SevenNet-0 (machine-learned potential) run on B2 ScRu (Pm-3m), at 4 GPa finished: cell volume per atom = 16 A^3/atom; vs observed: ScRu (Pm-3m) at ambient pressure: volume = 16.43 Å³/atom (diffraction)
CHGNet 0.3.0 (machine-learned potential) run on calcite LuBO3 (R-3c, rhombohedral) finished: cell volume per atom = 11 A^3/atom; vs observed: volume = 11.31 Å³/atom (diffraction)
MACE-MPA-0 (machine-learned potential) run on SiGe (Pmna) finished: cell volume per atom = 22 A^3/atom
TPSS run on Zr3Hf3CN5 (Cm, monoclinic) finished: cell volume per atom = 12 A^3/atom
PET-OMat-S (machine-learned potential) run on Mo2HfN3 (C2/m, monoclinic), under uniaxial strain of -1.6% in the [010] direction finished: cell volume per atom = 11 A^3/atom
DFT (PBEsol) run on Ti2CGe MAX phase finished: cell volume per atom = 13 A^3/atom
DFT (PBEsol) run on BiAuO2 (P3m1, trigonal) finished: cell volume per atom = 17 A^3/atom
DFT (PBEsol) run on NbTaCrC3 (Amm2, orthorhombic), spin polarisation off finished: cell volume per atom = 10 A^3/atom
MACE-MPA-0 (machine-learned potential) run on Pb2HfTiO6 (R3m) finished: cell volume per atom = 14 A^3/atom
DFT (PBEsol) run on Al5As2Sb3 (I-4m2), +0.5% biaxial strain in the (001) plane finished: cell volume per atom = 27 A^3/atom
DFT (PBEsol) run on Sn2Pd2Eu (P4/nmm, tetragonal) finished: cell volume per atom = 22 A^3/atom
DFT (PBE) run on AlYO3 (R32, rhombohedral), 2 GPa finished: cell volume per atom = 12 A^3/atom; vs observed: AlYO3 (P63/mmc) at ambient pressure: volume = 12.34 Å³/atom (diffraction)